DFT results

Calculations on Se substituting for P (site 2 of 2) in In3P2As (space group P3m1) (25% Se) with PBE yield an a of 4.325 Å, a lattice parameter c of 10.63 Å, a mean dopant-site bond length (CN = 4) of 2.757 Å and a ΔV/V (per-atom volumes) of 5.178 %.

With r²SCAN, we obtain for In2HfSiO7 (space group Cm) an a of 6.605 Å, a b lattice parameter of 8.819 Å, a lattice parameter c of 5.207 Å, a ρ_calc of 6.118 g/cm3, a ⟨dNN⟩ of 1.828 Å and an average distance from Hf to its 4 nearest neighbors of 1.960 Å.

Calculations on P incorporated on the O sublattice (site 3 of 8) in Y2TaNbO8 (space group P1) (1 in every 16 substituted) with PBEsol yield an a of 5.232 Å, a b lattice parameter of 5.318 Å, a lattice parameter c of 5.470 Å, a mean dopant-site bond length (CN = 5) of 2.411 Å and a ΔV/V (per-atom volumes) of 6.717 %.

Calculations on Ge2SeTe (space group P21/m) with rev-vdW-DF2 yield an a of 4.258 Å, a b lattice parameter of 4.089 Å, a lattice parameter c of 11.81 Å, a ρ_calc of 5.716 g/cm3, a ⟨dNN⟩ of 2.690 Å and a lattice angle β of the conventional cell of 96.13 degrees.

With LDA, we obtain for Sn4S7Se (space group R3m) an a of 7.326 Å and a lattice parameter c of 17.71 Å.

With PBE+D3(BJ), we obtain for Ta incorporated on the Mo sublattice (site 2 of 2) in WMoS2Se2 (space group Pm) (1 in every 4 substituted) an a of 5.598 Å, a b lattice parameter of 3.237 Å, a lattice parameter c of 12.36 Å, a mean dopant-site bond length (CN = 6) of 2.496 Å and a ΔV/V (per-atom volumes) of 0.409 %.

With PBE+D3(BJ), we obtain for InGaSe2 (space group P63mc) an a of 3.892 Å, a lattice parameter c of 16.41 Å, a ρ_calc of 5.283 g/cm3, a ⟨dNN⟩ of 2.570 Å and an average interlayer spacing of 8.207 Å.

With PBEsol, we obtain for ZnAl3C3 (space group R3m) an a of 3.379 Å, a lattice parameter c of 24.75 Å, a ρ_calc of 3.712 g/cm3, a ⟨dNN⟩ of 1.990 Å and a separation of the closest pair of atoms of 1.969 Å.

With r²SCAN, we obtain for YB4 (space group P4/mbm) an a of 7.103 Å and a lattice parameter c of 4.019 Å. When YB4 (P4/mbm) is measured, a = 7.086, c = 4.012 Å (tetragonal).

With PBEsol, we obtain for BaHfN2 (space group R3m) an a of 3.635 Å, a lattice parameter c of 20.32 Å, a ρ_calc of 7.367 g/cm3, a ⟨dNN⟩ of 2.133 Å and a separation of the closest pair of atoms of 1.940 Å.

With PBE, we obtain for CoAl (space group R-3m) an a of 2.710 Å, a lattice parameter c of 24.50 Å, a ρ_calc of 5.495 g/cm3, a ⟨dNN⟩ of 2.471 Å and a separation of the closest pair of atoms of 2.439 Å. Experimentally, CoAl (cubic, Pm-3m) has a density of 6.04 g/cm³ (theoretical density).

Calculations on Ga3AlAs2Sb2 (space group P3m1) with PBE yield an a of 4.215 Å, a lattice parameter c of 13.90 Å, a ρ_calc of 4.889 g/cm3, a ⟨dNN⟩ of 2.545 Å and a separation of the closest pair of atoms of 2.497 Å.

Calculations on CuSn3O4 (space group P4mm) with rev-vdW-DF2 yield an a of 3.847 Å and a lattice parameter c of 8.999 Å.

Calculations on Cd2SeTe (space group R3m) with PBE yield an a of 4.533 Å and a lattice parameter c of 22.19 Å.

Calculations on La substituting for Y in B2 MgY (space group Pm-3m) (1 in 16) with r²SCAN yield an a of 3.820 Å, a mean dopant-site bond length (CN = 8) of 3.352 Å and a ΔV/V (per-atom volumes) of 0.753 %.

With PBE, we obtain for Mo6SnS8 (space group R-3) an a of 9.263 Å and a lattice parameter c of 11.45 Å. As measured, Mo6SnS8 (R-3) has a = 9.164, c = 11.38 Å (diffraction).